Computed values

compound	space group	case	expt.	functional	result
NbMoTiVSi4	#25	(010)-plane biaxial strain: +2.4%	-	PBEsol+SOC	density of states within about 0.2 eV of the Fermi level 0.608 states/eV per atom
RbAuO2	#63	(001)-plane biaxial strain: +0.8%	-	revPBE	energy relative to the unstrained cell 0.479 meV/atom; mean in-plane stress, positive in tension 0.374 GPa
BaSrTi2O6	#225	ε_[001] = -1.6%, uniaxial	-	GGA-PBE	energy relative to the unstrained cell 2.661 meV/atom; uniaxial stress, positive in tension -4.218 GPa
PtNiGeSi	#6	-	-	GGA-PBE	volume 14.2 Å³ per atom
PbBiSbTe4	#119	-	-	PET-OMat-S (machine-learned potential)	volume 36.5 Å³ per atom
Sb2STe2	-	free-standing 2D crystal, strained +2.4% along both in-plane axes	-	r²SCAN	energy relative to the unstrained cell 4.780 meV/atom; mean in-plane stress, positive in tension 1.016 N/m
wurtzite AlP	P63mc	+2% uniaxial strain along [1-100]	unstrained AlP (zincblende, F-43m): band gap = 2.45 eV (298 K, indirect)	GW (G0W0 from PBE)	computed band gap 2.57 eV
ordered CsCl0.5Br0.5	#123	+3% biaxial strain in (001), no Poisson relaxation	-	GGA-PBEsol	mean electron effective mass 0.33 electron masses
VMoO5	#85	+2.4% biaxial strain in (001), no Poisson relaxation	unstrained VMoO5 (P4/n): ordered moment = 0.41 μB (for V, 2 K, neutron powder diffraction)	r²SCAN	largest spin moment on one atom 0.950 μB
ordered Ga0.75Al0.25As	#156	(0001)-plane biaxial strain: +1%	-	GGA-PBEsol	volume 23.4 Å³ per atom
ZrRuN2	#187	-	-	GGA-PBEsol	density of states within about 0.2 eV of the Fermi level 0.732 states/eV per atom
Li2CuSb	#216	(001)-plane biaxial strain: +2%	-	r²SCAN	energy relative to the unstrained cell 2.794 meV/atom; mean in-plane stress, positive in tension 1.463 GPa
Li2SnWSe6	#146	lattice parameters set to Li2SnWS6 values	-	GGA-PBE	computed band gap 0.00 eV
Bi2TeSe	P3m1	+1.5% biaxial strain in the (0001) plane	-	revPBE+D3(BJ)	energy relative to the unstrained cell 2.959 meV/atom; mean in-plane stress, positive in tension 1.023 GPa
PtAgCu2	#10	(001)-plane biaxial strain: +1%	-	SevenNet-0 (machine-learned potential)	volume 14.7 Å³ per atom
Sn2Si3C5	R3m	+1% biaxial strain in the (10-10) plane	-	MACE-MPA-0 (machine-learned potential)	volume 13.0 Å³ per atom
K2Mn3HfF12	#166	-	-	PBE+U	volume 18.6 Å³ per atom
MgZn2Te3	#156	(11-20)-plane biaxial strain: -1.6%	-	r²SCAN	strain normal to the (11-20) plane 1.384 %
NbPtSe4	#10	-	-	GFN1-xTB (tight binding)	volume 18.2 Å³ per atom
La4TeS3O4	#8	(100)-plane biaxial strain: -1%	-	GGA-PBE	volume 20.5 Å³ per atom
6H-SiC	P63mc	started as P63mc (form 1)	-	rev-vdW-DF2	energy relative to the P3m1 structure -793.2 meV/atom
TiGe	#216	-	TiGe (orthorhombic, Pmm2): density = 5.86 g/cm³	GGA-PBE	density 4.011 g/cm³; mean distance to the nearest neighbour 2.530 Å; lattice constant a 5.844 Å; mean distance from the Ti site to its 4 nearest neighbours 2.530 Å
ordered Ta0.5Nb0.5Co3	#123	+2.4% biaxial strain in (100), no Poisson relaxation	-	SevenNet-0 (machine-learned potential)	energy relative to the unstrained cell 18.50 meV/atom; mean in-plane stress, positive in tension 9.521 GPa
ordered Sn0.5Si0.5O2	#14	-	-	HSE06@PBE	computed band gap 4.07 eV